Simulation summary

| Crystal | Space group | System | Theory | Remark | Net moment [μB per atom] | measured |
|---|---|---|---|---|---|---|
| Fe4Ga4Y3 | No. 217 | - | HSE | - | 0.93 | - |
| AlFeHfPt (110) | No. 216 | 8.7 Å film | GGA-PBEsol | - | 0.23 | - |
| Ga2MnNi3 (11-20) | No. 164 | 8.1 Å film | r²SCAN | - | 0.82 | - |
| Co5FeGa6 (001) | No. 71 | 6.0 Å film | r²SCAN | - | 0.61 | - |
| AuCo4Cu3Ni2Pt6 | No. 1 | - | HSE | - | 0.70 | - |
| FeLa2MgS5Se | No. 1 | - | HSE | - | 0.20 | - |
| Cs2F6MgMn | No. 123 | - | GGA-PBEsol | - | 0.50 | - |
| CCoZr (10-10) | No. 189 | 20.6 Å film | HSE12s | - | 0.50 | - |
| CoMnSiV (110) | No. 216 | 4.0 Å film | LDA+SOC | - | 0.04 | - |
| hcp cobalt metal | - | - | GGA-PBEsol | doubtful | 1.55 | saturation moment per atom = 1.72 μB (single crystal, Magnetization curves down to 2.4 K) |
| CrRaS2 | - | (001) thin film, about 9 Å thick (on the ordered crystal's own axes), with Te for the outermost S | GGA-PBEsol | - | 1.00 | - |
| Ca2CuFeO3S | - | (100) thin film, about 8 Å thick, with Mn for the outermost Fe | r²SCAN | - | 0.56 | - |